Simulation summary

HP-Bi2O3 (space group P31c) by r2SCAN+rVV10 => bulk modulus K 52 GPa; vs measured: bulk modulus = 32.8 GPa (equation of state from high-pressure diffraction)
tetragonal Li3CuO2 (space group P4_2/mcm) by DFT-r2SCAN => volume per atom 9.2 Å³/atom
Li2SrOs2O7 (space group I4/mmm) by r2SCAN linear response, mean field => mean-field Néel temperature T_N from linear-response theory 985 K
CuPtO2 (space group I4122) by DFT-r2SCAN => computed band-gap energy 0.70 eV
monoclinic KTcO(PO4) (space group C2/c) by DFT-r2SCAN => calculated density 4.11 g/cm^3, decomposition energy ΔE_d (compound minus competing phases) 37 meV/atom, cohesive energy 5.21 eV per atom
monoclinic Na2FeO3 (space group C2/c) by r2SCAN+U => maximum magnetic moment on an individual atom 3.08 μ_B, volume magnetization μ_0M 0.00 T, lowest energy among non-FM spin configurations, referenced to FM -58 meV per magnetic atom
cubic ZrH (space group Fd-3m) by DFT-r2SCAN => volume per atom 12.7 Å³/atom; vs measured: ZrH (P42/mmc): volume = 13.01 Å³/atom (diffraction)
FeF3 (space group P21) by r2SCAN+U => volume per atom 12.3 Å³/atom; vs measured: FeF3 (R-3c): volume = 12.98 Å³/atom (diffraction)